We ran r²SCAN on Ba4Fe3HfO12 (R3m, no. 160) and found that its volume is 13.7 Å³ per atom.
We ran r2SCAN+U on LiFe2F6 (C2, no. 5) and found that its highest magnetic moment on any atom is 4.07 Bohr magnetons, its net magnetization is 0.72 T and its E(lowest non-FM order) − E(FM) is -18 meV per magnetic atom.
We ran r²SCAN on CsSbF6 (R-3) and found that its formation energy per atom is -2.80 eV/atom.
We ran HSE06+D3 on NaBiS2 (sodium bismuth disulfide) (R-3m, no. 166) and found that its volume is 22.4 Å³ per atom.
We ran r²SCAN on LiPbF3 (R3c, no. 161) and found that its net magnetic moment μ is 0.00 μ_B/atom.
We ran r2SCAN+U+rVV10 on RbMn2Cl6 (P4/mmm, no. 123) and found that its highest magnetic moment on any atom is 4.22 Bohr magnetons, its net magnetization is 0.45 T, its absolute value of the spin polarization at EF is 100 % and its E(lowest non-FM order) − E(FM) is 34 meV per magnetic atom.
When TaCo3 (R-3m) is calculated with r²SCAN, the highest magnetic moment on any atom is 0.99 Bohr magnetons, the net magnetization is 0.46 T, the absolute value of the spin polarization at EF is 91 % and the E(lowest non-FM order) − E(FM) is 6 meV per magnetic atom.
When Hf2ZrO6 (P-31m, no. 162) is calculated with r2SCAN+D4, the mass per unit volume is 7.09 g cm⁻³.
We ran r²SCAN on LuIr3Be2 (P6/mmm, no. 191) and found that its volume is 14.1 Å³ per atom.
We ran r2SCAN+D3 on Bi2O2(TeO3) (P21, no. 4) and found that its formation energy per atom is -1.28 eV/atom.
When Ca5Ga2As6 (Pbam) is calculated with r²SCAN, the volume is 23.9 Å³ per atom. In the lab, it shows a volume of 23.90 Å³/atom (diffraction).
We ran DD-r2SCANH with spin-orbit coupling on double perovskite Cs2AgGaBr6 (Fm-3m) and found that its theoretical E_gap is 1.81 eV.
We ran r2SCAN+rVV10 on RbAlAs2S5 (C2, no. 5) and found that its formation energy per atom is -0.76 eV/atom.
We ran r2SCAN+rVV10 on spinel manganese thiochromite (Fd-3m, no. 227) and found that its mass per unit volume is 3.74 g cm⁻³, its energy relative to competing phases is -40 meV atom⁻¹ and its atomisation energy per atom is 4.44 eV/atom.
We ran r²SCAN on Li4Mn2AgAs3 (Pmm2, no. 25) and found that its formation energy per atom is -0.62 eV/atom.
We ran r2SCAN+U on Ag3NiF6 (P21/c, no. 14) and found that its net magnetic moment μ is 0.10 μ_B/atom.
When Li2O (dilithium oxide) (P2/m, no. 10) is calculated with r2SCANh, the net magnetic moment μ is 0.00 μ_B/atom.
We ran r²SCAN on KLiNiO2 (P4/nmm, no. 129) and found that its net magnetic moment μ is 0.00 μ_B/atom.
We ran r2SCAN+rVV10 on YAcF6 (P21/m, no. 11) and found that its mass per unit volume is 6.55 g cm⁻³ and its atomisation energy per atom is 6.24 eV/atom.
When RbGaF4 (I41/a) is calculated with r²SCAN, the theoretical minimum direct energy gap is 6.74 eV.
When ZnGeAsP (I212121, no. 24) is calculated with r²SCAN, the net magnetic moment μ is 0.00 μ_B/atom.
When MnFePt2Sb2 (P-4m2, no. 115) is calculated with r²SCAN, the highest magnetic moment on any atom is 4.26 Bohr magnetons, the net magnetization is 0.85 T, the absolute value of the spin polarization at EF is 31 % and the E(lowest non-FM order) − E(FM) is 17 meV per magnetic atom.
We ran r²SCAN on TlAgS (Pnma, no. 62) and found that its theoretical E_gap is 0.65 eV.
We ran r²SCAN on AcAgO2 (R-3m, no. 166) and found that its mass per unit volume is 7.18 g cm⁻³, its energy relative to competing phases is 45 meV atom⁻¹ and its atomisation energy per atom is 5.33 eV/atom.
When Fe2VO4 (vanadium ferrite) (R3m, no. 160) is calculated with r2SCAN+U, the volume is 10.8 Å³ per atom.
We ran r²SCAN on LiLuF4 (lutetium lithium fluoride) (P4/nbm, no. 125) and found that its formation energy per atom is -3.99 eV/atom.
When LiGeTaO5 (Cc, no. 9) is calculated with r2SCAN with spin-orbit coupling, the overall single-axis fraction of the CBM spin texture (r2SCAN) is 71 % and the valley splitting energy at the top of the valence band with the r2SCAN meta-GGA is 0.000 meV.
When SrRu2O6 (P-31m, no. 162) is calculated with HSE06, the volume is 13.7 Å³ per atom.
When BaMnZnP2 (P4/nmm) is calculated with r²SCAN, the volume is 21.3 Å³ per atom.
We ran an independent-particle absorption spectrum (r2SCAN+rVV10, shifted to HSE06's gap) on LuAlSe3 (Pnma, no. 62) (gap: HSE06, wavelength: 589, thickness: 500) and found that its theoretical offset of the absorption edge above Eg is 0.35 eV, its index of refraction n for 589 nm light is 2.53 and its refractive-index anisotropy at 589 nm is 0.118.
When ThNBr (thorium nitride bromide) (P4/nmm, no. 129) is calculated with HSE06+D3, the net magnetic moment μ is 0.00 μ_B/atom.
We ran r2SCAN+rVV10 on Rb2SmScTe4 (R-3m, no. 166) (remark: 4f levels left out) and found that its theoretical E_gap is 1.24 eV.